First-principles data

According to rev-vdW-DF2, TaMoS3Se (P3m1) (+1.6% biaxial strain in the (0001) plane) has a lattice constant a of 3.331 Å, a lattice constant c of 12.32 Å, a density of 6.340 g/cm³, a mean distance to the nearest neighbour of 2.477 Å, a shortest distance from Ta to its first shell of neighbours of 2.478 Å and a longest distance from Ta to its first shell of neighbours of 2.480 Å. According to revPBE, ordered Mg0.5Zn0.5O (P3m1) (ε_[11-20] = -2.4%, uniaxial) has a calculated smallest direct gap of 1.756 eV. In the lab, Mg0.5Zn0.5O (alloy, P63mc) shows a band gap of 4.5 eV (film). At the PBE level, Al8Au2Fe2Er (Cmcm) shows a formation energy of -0.35 eV per atom. According to r2SCAN0, VCl2 (vanadous chloride) (C2/m) has a magnetic moment of 0.00 μB per atom. At the PBE level, perovskite potassium metatantalate (-2% biaxial strain parallel to (001)) shows a lowest optical phonon at the zone centre (negative if imaginary) of -157.0 cm⁻¹. At the GFN1-xTB (tight binding) level, HfSi5C6 (P3m1) (remark: without LO-TO splitting) shows a highest zone-center phonon of 852 cm⁻¹. According to PET-OMat-S (machine-learned potential), CoAl (P-6m2) has a lowest optical phonon at the zone centre (negative if imaginary) of 228.0 cm⁻¹. At the r²SCAN level, ordered AlP0.6As0.4 (I-4m2) (remark: doubtful) shows an electron effective mass of 0.33 electron masses.